DFT results

WC run on rhombohedral B7Bi3As2Sb2 (R3m) (remark: doubtful: it includes the strain energy of another functional's geometry) finished: formation energy = 0.53 eV/atom
r2SCAN run on Mn13Fe3 (Amm2), -1.2% biaxial strain in the (100) plane (remark: doubtful: it relaxed to a cell whose proportions differ from the given one's by over 8%) finished: volume = 14.2 Å³/atom
r2SCAN run on hexagonal V4ZnSnC2 (P-6m2) finished: density of states within about 0.2 eV of the Fermi level = 0.672 states/eV per atom
PBEsol run on CsMnBr3 (P63/mmc), -1% biaxial strain in the (0001) plane (remark: not the ground state) finished: calculated band gap = 0.83 eV
GW (G₀W₀@PBE) run on tetragonal Ca3Ga2O6 (I4/mmm), +2% strain along the [100] axis, no transverse cell relaxation finished: reflectance at 589 nm = 9.585 %, refractive index at 589 nm = 1.897, extinction coefficient at 589 nm = 0.000, refractive index at 193 nm = 2.180, extinction coefficient at 193 nm = 0.234
MACE-MPA-0 (machine-learned potential) run on triclinic LuSc5Se4S4 (P-1) finished: volume = 21.8 Å³/atom
PET-MAD-S 1.6 (machine-learned potential) run on orthorhombic TiNb2Mo3 (Cmmm) finished: shear modulus (Hill average) = 47.78 GPa, Young's modulus (Hill average) = 129.5 GPa, Poisson's ratio (Hill average) = 0.355, longitudinal speed of sound in a polycrystal = 4.946 km/s, transverse speed of sound in a polycrystal = 2.345 km/s, elastic Debye temperature = 307.9 K
TPSSh run on tetragonal BaPbTe2 (P4/mmm) finished: calculated smallest direct gap = 1.765 eV
SevenNet-0 (machine-learned potential) run on tetragonal Ti3Au5 (P4/mmm) finished: volume = 17.3 Å³/atom
HSE06 run on hexagonal Ni2Mo3O8 (P63mc), +1% (0001) biaxial strain (remark: doubtful: a label or description may not fit the structure that was computed) finished: largest spin moment on one atom = 1.724 μB [experiment: unstrained Ni2Mo3O8 (hexagonal, polar honeycomb M2Mo3O8 type, P63mc): ordered moment = 1.1 μB (single crystal, for Ni, 2 K, single-crystal neutron diffraction)]
r2SCAN run on hexagonal La5Zn3 (P63/mcm) (remark: doubtful: it includes the strain energy of another functional's geometry) finished: formation energy = -0.18 eV/atom
LDA run on hexagonal W2Cr3N5 (P-6m2) (remark: doubtful: it includes the strain energy of another functional's geometry) finished: formation energy = -0.96 eV/atom